DFT results

crystal; space group; case; expt.; theory; remark; calculated band gap [eV]
CrGaPt2; P4/mmm; -; -; r2SCAN+SOC; -; 0.00
BaF2; P4/nmm; -; BaF2 (Fm-3m): band gap 10.5 eV; TASK; -; 8.84
Ag4CuIr3; P2/m; at the lattice parameters of Co3Ag4Cu; -; MS1; -; 0.00
Co2Cu; P-3m1; -; -; DFT-LDA; -; 0.00
Pd3SSe4Te; P3m1; +1.5% (0001) biaxial strain; -; HSE06+D3(BJ); -; 0.00
CSe2 (carbon diselenide); P42/mnm; at 3 GPa, initial structure P41212; -; rVV10; -; 0.86
CdPb3Se4; P4/mmm; chemically ordered, P4mm; -; HSE; -; 0.38
AsB4InPSb3; P1; -; -; HSE; -; 0.00
SrMg2Li6; Immm; -; -; HSE03; -; 0.00
HfS2Se4Zr2; P3m1; -; -; B3LYP; -; 1.40
AsCdK4P; R3m; at the lattice parameters of K4ZnAsP; -; HSE06@PBE; -; 1.44
TiSe2; P63mc; at 4 GPa; TiSe2 (1T, normal state (1x1x1), P-3m1) at ambient pressure: band gap 0.08 eV (300 K, ARPES); DFT-LDA; -; 0.00
AsIr2S2Sb; P21; -; -; HSE; -; 2.14
AsBInSb; P4/mmm; -; -; HSE12; -; 0.00
AlGaP2Se4Te4; P1; -; -; GLLB-SC; -; 1.58
VSe (vanadium monoselenide); P63/mmc; +0.8% [1-100] uniaxial strain; -; r²SCAN; not the ground state; 0.00
CBr3F (tribromofluoromethane); Pnma; pressure: 1.5 GPa; -; rVV10; -; 2.88
CB4Cl6O; R3m; -; -; GW (G0W0@HSE06); -; 7.42
Ag9Al5Zn; R3; -; -; r²SCAN; -; 0.00
Al2Rb2SSe3; Pm; -; -; HSE; -; 3.78
AgCo3TaTi; R3m; -; -; HSE; -; 0.00
Li2InNiF8; Cmmm; at 3 GPa; -; TASK; -; 0.49
Fe7Pd9; I4/mmm; +1% (110) biaxial strain; -; TM; not the ground state; 0.00
ZrSn2S6; P-3m1; on the lattice of ZrSn2Se6; -; DFT-LDA; -; 1.01
CdHgS2; Pna21; -1.5% (001) biaxial strain; -; HSE; -; 1.27
NbSe4W; Cm; -; -; rev-vdW-DF2; -; 0.00
Ge2LaNi2Zr; P-3m1; -; -; vdW-DF2; -; 0.00
CuIn5Ni2; Imm2; pressure: 8 GPa; -; HSE; -; 0.00
Cs2BaPb2Te4; C2/m; +3.6% shear strain between [001] and [010]; -; r²SCAN; -; 1.12
orthorhombic strontium molybdate(IV); -; strained +4.5% in shear between [100] and [001]; -; OFR2; -; 0.00
MnPdPtTe6; P312; -; -; HSE; -; 0.00
HfMo2CrN4; P-6m2; P-6m2 order with 14% unlike pairs; -; HSE; -; 0.00